HfMoC (#157) by DFT-PBE → D(E) averaged from about 0.4 eV below to about 0.4 eV above E$_{F}$ 0.520 states/eV per atom
GeSi3C3Sn (Pmm2) by MACE-MPA-0 (machine-learned potential) → atomic volume 14.2 A^3/atom
WMoS2Se2 (P-6m2), neutral W vacancy, 24-atom cell by DFT-PBE (remark: doubtful) → total magnetic moment per cell 0.000 μB
ordered AlTe$_{0.5}$Se$_{0.5}$ (#160), neutral Te antisite on the Se site, 28-atom cell by PBE+D3(BJ) → average displacement of first-nearest-neighbor atoms away from the defect site 0.124 Å, largest displacement of a host atom 0.136 Å
HfWCN (P31m) by DFT-r2SCAN → D(E) averaged from about 0.4 eV below to about 0.4 eV above E$_{F}$ 0.386 states/eV per atom, excess enthalpy over a mechanical mixture of P$\bar{6}$m2 HfWN$_{2}$ and P$\bar{6}$m2 HfWC$_{2}$ -71.10 meV per atom
epsilon-TaN (#189), (10$\bar{1}$0) facet, 15.1 Å film by DFT (LDA) → D(E) averaged from about 0.2 eV below to about 0.2 eV above E$_{F}$ 0.381 states/eV per atom
4Hc-TaSe$_{2}$, sheet, 2 layers by DFT (LDA) → D(E) averaged from about 0.2 eV below to about 0.2 eV above E$_{F}$ 0.796 states/eV per atom
C49 TiSi$_{2}$ (#63) by DFT (LDA) (remark: doubtful: it includes the strain energy of another functional's geometry) → formation energy -0.63 eV atom⁻¹; vs measured: TiSi2 (Fddd): formation enthalpy = -170 kJ/mol, or -0.59 eV per atom (give or take 0.029, by high-temperature calorimetry)